According to MACE-MPA-0 (machine-learned potential), Sr<sub>2</sub>ZrPbO<sub>6</sub> in P4/mmm has a cell volume per atom of 15.2 Å3/atom.
At the PET-MAD-S 1.6 (machine-learned potential) level, AgCuIn<sub>2</sub>Se<sub>2</sub>S<sub>2</sub> in P-4 ((100) plane strained biaxially by -1.6%) shows a cell volume per atom of 24.2 Å3/atom.
According to DFT (PBEsol), NaLiTa<sub>2</sub>O<sub>6</sub> in Cmmm has a density of 6.972 g cm⁻³, a mean distance to the closest neighbouring atom of 2.068 Å, an a of 7.659 Å, a unit cell dimension b of 7.695 Å, a unit-cell parameter c of 3.942 Å and a mean Na-site bond distance (CN = 12) of 2.758 Å.
According to PET-OMat-S (machine-learned potential), ZrGeN<sub>2</sub> in R-3m has a C<sub>44</sub> of 62.23 GPa.
According to DFT (PBEsol), HfTaSi<sub>2</sub> in P4/mmm has a Debye temperature from elastic constants of 315.9 K.
At the DFT (r2SCAN) level, BaHfTi2O7 in Imma (at 8 GPa) (remark: doubtful: the result may have an error that comes from the set-up or the analysis) shows an electron effective mass m* of 0.93 m_0.
According to Tersoff (force field), zinc blende gallium(III) nitride (uniaxial [001] strain of +2.4%) (remark: without LO-TO splitting) has an ω<sub>max</sub>(Γ) of 781 cm⁻¹. When unstrained GaN (F-43m) is measured, the highest zone-centre phonon is 552 cm⁻¹.
According to DFT (PBE), monoclinic sodium hydroxide ((001) plane strained biaxially by +1%) has an E(ε) − E(0) of 0.601 meV per atom and a half-trace of the in-plane stress tensor (compression negative) of 0.925 GPa.
At the DFT (r2SCAN) level, fluorite hafnia shows an a of 5.034 Å, a density of 10.96 g cm⁻³, a mean distance to the closest neighbouring atom of 2.180 Å, a shortest bond length from O to its first coordination sphere of 2.180 Å and a maximum first-shell bond length around oxygen of 2.180 Å. Measurements on it find a = 5.11 Å (cubic) and a density of 10.43 g/cm³ (cubic).
At the PET-OMAD-S (machine-learned potential) level, Zn<sub>5</sub>S<sub>3</sub>SeTe in C222 shows a Voigt–Reuss–Hill shear modulus of 29.80 GPa, an aggregate Young's modulus Y (VRH) of 77.80 GPa, a maximum zone-centre phonon frequency ω<sub>max</sub> of the modelled cell of 312.4 cm⁻¹ and a total energy with respect to the Imm2-ordered phase of -1.254 meV per atom.
At the DFT (r2SCAN) level, BaZnAsF in P4/nmm (uniaxial ε_[100] = -2.4%, ε<sub>⊥</sub> = 0) shows a mean distance to the closest neighbouring atom of 2.577 Å, a shortest bond length from F to its first coordination sphere of 2.609 Å and a maximum first-shell bond length around fluorine of 2.625 Å.
At the SevenNet-l3i5 (machine-learned potential) level, magnetite (Fe3O4) in Fd-3m shows a cell volume per atom of 11.2 Å3/atom. As measured, it has a volume of 10.56 Å³/atom (diffraction).
At the DFT (PBEsol) level, rock salt indium monotelluride (remark: without LO-TO splitting) shows an ω<sub>max</sub>(Γ) of 89 cm⁻¹.
According to MACE-MPA-0 (machine-learned potential), Mg<sub>2</sub>ZrSnO<sub>6</sub> in P4/mmm has a lowest q = 0 optical phonon frequency ν<sub>opt</sub> (minus sign if imaginary) of -215.6 cm⁻¹.
According to DFT (PBE), Ag<sub>3</sub>LiCl<sub>2</sub>Br<sub>2</sub> in R-3m (under 1 GPa pressure) has an a of 3.924 Å, a unit-cell parameter c of 39.30 Å, a density of 5.336 g cm⁻³, a mean distance to the closest neighbouring atom of 2.770 Å and a mean Li-site bond distance (CN = 6) of 2.651 Å.
At the DFT (PBEsol) level, LiScCo<sub>4</sub>Se<sub>8</sub> in F-43m (remark: without LO-TO splitting) shows an ω<sub>max</sub>(Γ) of 334 cm⁻¹.